DFT results

Sn2Si3 (space group Cm, #8) by GGA-PBE => atomic volume 26 Å³/atom
CoFe (space group Pm-3m), +1% uniaxial strain along [111] by GGA-PBEsol => mean density of states in a window of roughly ±0.2 eV centred on EF 0.751 states/eV per atom, spin polarisation of the electronic states near the Fermi level -64.11 %, largest single-site spin moment (m_max) 2.693 μB, elastic strain energy 1.096 meV/atom, axial stress under uniaxial loading (tensile positive) 3.358 GPa; vs expt.: unstrained CoFe (Pm-3m): ordered moment = 2.9 μB (for Fe)
GeSiO4 (space group C2, #5), (001) biaxial strain, ε = +1.6% by LDA => atomic volume 15 Å³/atom
VAl (space group P-6m2, #187), (0001) biaxial strain, ε = +3% by r²SCAN => mean density of states in a window of roughly ±0.2 eV centred on EF 0.601 states/eV per atom, average vF 3.907 10⁵ m/s
Co3VPO8 (space group C2/m, #12) by PBE+U => magnetic moment per atom 0.0 Bohr magnetons per atom
La5YO9 (space group P3m1), +0.75% biaxial strain in the (11-20) plane by GGA-PBE => a-axis length 3.918 Å, c 18.56 Å, crystallographic density Dx 6.290 g/cm3, avg. NN distance rNN 2.404 Å, shortest Y nearest-neighbour distance 2.244 Å, maximum first-shell bond length around yttrium 2.308 Å
Cd2ZnF6 (space group Immm), at 3 GPa by LDA => atomic volume 12 Å³/atom
Cu2ZnSnSe4 (space group I-42m) by GGA-PBEsol => atomic volume 23 Å³/atom; vs expt.: volume = 22.93 Å³/atom (diffraction)
4H-Cu (space group P63/mmc) by GGA-PBE => mean density of states in a window of roughly ±0.2 eV centred on EF 0.317 states/eV per atom, average vF 10.33 10⁵ m/s
GaSc4N5 (space group R3m, #160) by GGA-PBE (remark: doubtful) => hole effective mass (harmonic mean over directions) 2.226 m0
cubic strontium chloride, +2% biaxial (001) strain at constant perpendicular cell length by GGA-PBE (remark: without LO-TO splitting) => top zone-centre optical mode 168 cm-1
TaNb3N4 (space group Fmm2) by GGA-PBEsol => atomic volume 11 Å³/atom
LaAgO2 (space group R-3m, #166), -1% strain applied along the [0001] axis by PET-OMAD-S (machine-learned potential) (remark: without LO-TO splitting) => top zone-centre optical mode 564 cm-1
Mg3SSe2 (space group P3m1, #156), -1% strain applied along the [11-20] axis by PBE0@PBE => calculated energy gap 4.2 eV
Li2TaO2 (space group P-3m1, #164) by GGA-PBEsol => a-axis length 2.927 Å, c 6.041 Å, crystallographic density Dx 8.405 g/cm3, avg. NN distance rNN 1.905 Å, shortest Ta nearest-neighbour distance 2.303 Å, maximum first-shell bond length around tantalum 2.304 Å
Al2B3N4Sb (space group Cm, #8), with the lattice vectors of Al2B3N4As by GGA-PBEsol => avg. NN distance rNN 1.650 Å, ⟨d⟩ from the Sb site to its 2 NNs 2.187 Å
Sn2GeSiO8 (space group Cmm2, #35), -1.5% strain applied along the [001] axis by PBE+D3(BJ) => calculated Eg^dir 1.147 eV
In2TeS (space group Fmmm, #69), (001) biaxial strain, ε = +0.8% by PET-MAD-S 1.6 (machine-learned potential) => atomic volume 30 Å³/atom
NbPtSe4 (space group P2/m, #10) by rev-vdW-DF2 => calculated energy gap 0.0 eV
MgZn2O3 (space group Imm2, #44), +2.4% strain along [001], no Poisson relaxation by rigid-ion Morse (force field) => elastic strain energy 3.298 meV/atom, axial stress under uniaxial loading (tensile positive) 3.703 GPa
In2AsSb (space group P-4m2), at 1.5 GPa by GGA-PBE => a-axis length 4.488 Å, c 6.342 Å, crystallographic density Dx 5.543 g/cm3, avg. NN distance rNN 2.718 Å, shortest As nearest-neighbour distance 2.688 Å, maximum first-shell bond length around arsenic 2.688 Å
Cs2TeI6 (space group Fm-3m), +1% uniaxial strain along [111] by PBE0@PBE => calculated energy gap 2.4 eV; vs expt.: unstrained Cs2TeI6 (Fm-3m): band gap = 1.5 eV (indirect)
Nb4C3Si (space group P63/mmc), -3% uniaxial strain along [0001] by GGA-PBE (remark: doubtful) => mean density of states in a window of roughly ±0.4 eV centred on EF 0.352 states/eV per atom
spinel In2CdSe4 by PET-OMat-S (machine-learned potential) => formation energy per atom -0.5 eV/atom